Calculated properties

In3La2 (Fdd2) / r2SCAN / distance between nearest indium atoms: 3.02 angstrom / minimum La–In interatomic distance: 3.34 angstrom
BaPtGeO6 (P312) / r2SCAN / electric field gradient V_zz at Ba: -13.0 ×10²¹ V/m² / EFG asymmetry parameter η at the Ba site: 0.00 / unsigned quadrupole coupling constant (QCC) of Ba: 74.3 MHz / highest Ba NQR frequency: 37.2 MHz / electric field gradient V_zz at Ge: 1.72 ×10²¹ V/m² / EFG asymmetry parameter η at the Ge site: 0.00
C6H10HgO2 (P21/c) / r2SCAN+rVV10 / mean atoms-in-molecules (AIM) charge on Hg: 0.65 e / mean atoms-in-molecules (AIM) charge on H: 0.04 e / mean atoms-in-molecules (AIM) charge on C: 0.23 e / mean atoms-in-molecules (AIM) charge on O: -1.23 e
Ba4BiOSb (I4mm) / HSE06 / calculated bandgap: 1.12 eV
Ba2HoO6Re (Fm-3m) / r2SCAN / interband contribution to ε_2 at 3 eV: 0.12 / interband contribution to ε_2 at 5 eV: 5.0
CV2Zn MAX phase / r2SCAN / ε_1 at 633 nm: 3.3 / imaginary permittivity ε″ at 633 nm: 20
B1 scandium monosulfide / r2SCAN / average atomic basin volume of scandium from Bader analysis: 10.7 Å^3 / average atomic basin volume of sulfur from Bader analysis: 24.6 Å^3
Co3Ga (Pmmn) / r2SCAN / abs. cross section per particle volume (small sphere in water, 400–700 nm): 17 μm²/μm³ / abs. cross section per particle volume (small sphere in water, 700–1350 nm): 3.6 μm²/μm³
As2NiY (P4/nmm) / r2SCAN / yttrium 4d occupation number per atom: 2.2 / nickel 3d occupation number per atom: 8.9 / nickel 3d band centre (filled states only, Fermi level at zero): -2.04 eV / arsenic 4s occupation number per atom: 1.6 / arsenic 4s band centre (filled states only, Fermi level at zero): -11.43 eV / arsenic 4p occupation number per atom: 3.6
Li2TlVSe4 (I-42m) / r2SCAN+rVV10 / valence-band hole effective mass within the ab plane: 0.45 m0 / hole effective mass along c: 0.73 m0
bismuth telluride iodide (P3m1) / r2SCAN+rVV10 / G: 11.9 GPa / elastic modulus (E): 29.8 GPa / Poisson's ratio: 0.26 / D_calc: 6.68 g/cm³ / bulk modulus (K): 19.3 GPa / universal anisotropy index (5G_V/G_R + K_V/K_R − 6): 1.4 [expt.: density 6.91 g/cm³ (experimental density), bulk modulus 20.5 GPa (third-order Birch-Murnaghan fit)]
CoO2 (Cm) / r2SCAN+U+rVV10 / average atomic basin volume of cobalt from Bader analysis: 6.7 Å^3 / average atomic basin volume of oxygen from Bader analysis: 11.4 Å^3
BaCu3Zn2 (P6/mmm) / r2SCAN / L* (CIELAB colour): 86 / CIELAB red-green coordinate a*: 3 / b* coordinate in CIELAB colour space: 20 / chroma (C*_ab): 20
KMnSe3Y (Cmcm) / r2SCAN+rVV10 / magnetization M: 0.00 Bohr magnetons per atom
BaGa3LaO7 (Cmm2) / r2SCAN shifted to the HSE06 gap / static index of refraction (electronic only): 1.81 / high-frequency dielectric constant ε_∞: 3.29 / real part of the complex refractive index at 589 nm: 1.84 / long-wavelength birefringence: 0.032 / birefringence at a wavelength of 589 nm: 0.033 / Abbe number V_d: 43
Se2Te2V3 (C2/m) / r2SCAN / C11: 133 GPa / C12: 47.1 GPa / C13: 23.1 GPa / C22: 105 GPa / C23: 26.0 GPa / C33: 107 GPa